First-principles data

With PET-OMat-S (machine-learned potential), we obtain for Mo3IrPt2Si3 (space group #156) (remark: without LO-TO splitting) a highest Γ-point phonon frequency of 344 cm-1. With GGA-PBE, we obtain for Mn6O (space group #162) a volume of 10.2 Å3/atom. When SiC (R3m) is measured, the volume is 10.37 Å³/atom (24-layer polytype, diffraction). Calculations on 24R-carborundum with PET-OMat-S (machine-learned potential) yield a volume of 10.5 Å3/atom. With r²SCAN, we obtain for RuCoSnAl (space group #99) a DOS near EF (about ±0.2 eV) of 0.287 states/eV per atom, a spin polarization P close to the Fermi level of 22.44 % and a maximum spin magnetic moment on a single atom of 0.849 μ_B. With HSE, we obtain for PbCaHfSnO6 (space group #216) a calculated energy gap of 4.85 eV. With optB88-vdW, we obtain for MoSTe (space group #160) a lowest optical-branch frequency at the BZ center (negative for an imaginary mode) of 153.9 cm-1. With r²SCAN, we obtain for AuGaO2 (space group #156) (in the AgGaO2 lattice) a Fermi velocity averaged over the Fermi surface of 1.375 10⁵ m/s. Measurements on CdMg (Pmma) find a volume of 21.31 Å³/atom (diffraction). Calculations on CdMg (space group #221) with SCAN yield a volume of 20.3 Å3/atom. In experiments on unstrained Y2O3 (cubic, Ia-3), the band gap is 5.6 eV. With PBE0@PBE, we obtain for yttrium sesquioxide (Y2O3) (space group #167) ((11-20)-plane biaxial strain: -2.4%) a calculated minimum vertical band gap of 6.875 eV. Calculations on trigonal GST225 (-2% axial strain in the [11-20] direction) with optB88-vdW yield a volume of 31.6 Å3/atom. With GGA-PBE, we obtain for Ge3Hf3N8 (space group #9) a hole eff. mass (directional harmonic avg.) of 1.693 m0. Calculations on Sc3Al2GaN6 (space group #146) with GGA-PBE yield a single-crystal elastic constant C33 of 193.3 GPa, a single-crystal elastic constant C44 of 63.20 GPa, a ν_VRH of 0.319, an aggregate compressional wave velocity VP of 7.981 km s⁻¹, an isotropic aggregate VS of 4.115 km s⁻¹ and a θD from the mean sound velocity of 587.1 K.